Calculated properties

Crystal, Symmetry, Case, Functional, Remark, Result, experiment
Cs2KSnOF5, "I4mm, no. 107", -, MS2, -, electron effective mass 0.55 m0, -
CrMn2Co, Fm-3m, +0.8% biaxial strain in the (110) plane, r2SCAN, -, computed electronic band gap 0.00 eV, -
SrCaTi2N4, P4mm, -, r2SCAN-L, -, computed electronic band gap 1.00 eV, -
ordered ZnSe0.375Te0.625, "P3m1, no. 156", -, revPBE0, -, computed electronic band gap 2.26 eV, -
MgZn3Hf4N8, "C2, no. 5", -, TM, doubtful: it includes the strain energy of another functional's geometry, ΔEf -1.00 eV per atom, -
CsAuF4, "P4/mmm, no. 123", -, SG4, -, density of states N(E) averaged over approximately EF ± 0.2 eV 0.158 states/eV per atom, -
Ag2MoO4, "Fd-3m, no. 227", -, HLE17, -, computed Eg^dir 3.395 eV, "optical gap = 3.38 eV (the highest of five samples, the lowest being 3.30 eV, at an unstated temperature, by diffuse reflectance, on a powder)"
ZrO2, P42/nmc, -, GLLB-SC, doubtful, hole conductivity effective mass (directional harmonic mean) 1.799 m0, -